Calculated properties

## PdAu7 (Fm-3m, No. 225)
WC results
density of states N(E) averaged over approximately E_F ± 0.2 eV: 0.303 states/eV per atom

## alpha-Sr
SCAN results
average volume per atom: 56 A^3/atom
experiment: volume = 56.32 Å³/atom (diffraction)

## GeS (Pnma, No. 62), on the lattice of GeSe
HSE06 results
calculated min. direct gap: 2.222 eV
experiment: GeS (layered orthorhombic, Pnma): smallest direct gap = 1.66 eV (nanostructure, 300 K, photoluminescence)

## Pd5TlSe (P4/mmm, No. 123)
r2SCAN results
density of states N(E) averaged over approximately E_F ± 0.2 eV: 0.436 states/eV per atom

## TiTaGeSi3 (C222), -4.5% biaxial strain in the (010) plane
r2SCAN+rVV10 results
calculated electronic band gap: 0.0 eV

## TiBr3, freestanding sheet
r2SCAN results
highest spin magnetic moment among all atomic sites: 0.900 μB

## PtAg2H2 (Immm, No. 71), -0.75% uniaxial strain along [010]
PBEsol results
average volume per atom: 11 A^3/atom

## h-BN, -1% uniaxial strain along [11-20]
rev-vdW-DF2 results
cell length c: 6.581 Å
crystal density: 2.310 g cm⁻³
nearest-neighbor distance averaged over all atoms: 1.442 Å
min. N–1NN distance: 1.442 Å
maximum first-shell N–neighbour separation r_max: 1.450 Å
average strain perpendicular to the loading direction: 0.085 %
experiment: unstrained BN (hexagonal, P63/mmc): a = 2.5, c = 6.65 Å, density = 2.27 g/cm³ (ceramic, sintered)

## Hf3NbN4 (R-3m, No. 166), -1% biaxial strain in the (0001) plane
PBE results
perpendicular strain ε_⊥ along the (0001) normal: 0.932 %

## CoSi (F-43m, No. 216)
rSCAN results
density of states N(E) averaged over approximately E_F ± 0.2 eV: 0.469 states/eV per atom
mean carrier speed at the Fermi energy: 6.150 10⁵ m/s

## SbB5P6 (Amm2, No. 38)
PBE results
calculated electronic band gap: 0.0 eV

## ZnSiO3 (Imm2, No. 44), -1.2% biaxial strain in the (100) plane
rigid-ion Morse (force field) results
strain energy: 3.079 meV per atom
average in-plane stress (tensile positive): -4.643 GPa

## BiRuAl2O6 (R3, No. 146)
PBEsol results
average volume per atom: 10 A^3/atom

## FeSe (P4/nmm), -1% biaxial strain in the (001) plane
rev-vdW-DF2 results
remark: doubtful
perpendicular strain ε_⊥ along the (001) normal: 0.959 %

## CsVOF4 (Pnma, No. 62)
PBE+U results
net magnetic moment μ: 0.0 μB per atom

## zinc-blende ZnS (F-43m), -1% uniaxial strain along [111]
PBEsol results
average volume per atom: 19 A^3/atom
experiment: unstrained ZnS (F-43m): volume = 20.51 Å³/atom (diffraction)

## Al2AsSb (P-4m2)
PBEsol results
effective mass of electrons: 0.13 m_0

## Sr2Hg4CdIn (R-3m)
PBE results
density of states N(E) averaged over approximately E_F ± 0.2 eV: 0.431 states/eV per atom

## WSe3 (P6/mmm)
r2SCAN results
heat of formation: 0.2 eV per atom

## CuO (P42/mmc), +1.5% shear strain between [110] and [001]
WC results
density of states N(E) averaged over approximately E_F ± 0.2 eV: 0.559 states/eV per atom
mean carrier speed at the Fermi energy: 2.965 10⁵ m/s
strain energy: 0.055 meV per atom
τ_shear: 0.118 GPa

## W2CrO9 (Cmmm, No. 65)
PBE results
a: 7.435 Å
length of lattice vector b: 12.45 Å
cell length c: 3.791 Å
crystal density: 5.333 g cm⁻³
nearest-neighbor distance averaged over all atoms: 1.866 Å

## Sn3Si5 (R3m, No. 160), +1% biaxial strain in the (0001) plane
PET-OMat-S (machine-learned potential) results
strain energy: 2.101 meV per atom
average in-plane stress (tensile positive): 1.298 GPa

## hexagonal HfB2
PW91 results
density of states N(E) averaged over approximately E_F ± 0.2 eV: 0.093 states/eV per atom

## Ta6AgAl (Pm-3, No. 200), -0.75% biaxial strain in the (001) plane
LDA results
average volume per atom: 17 A^3/atom